Cu2O(AsO4) (Pnnm): theory against experiment

Volume: calculated: r2SCAN meta-GGA 12.76 Å³/atom | lab: 13.06 Å³/atom (diffraction)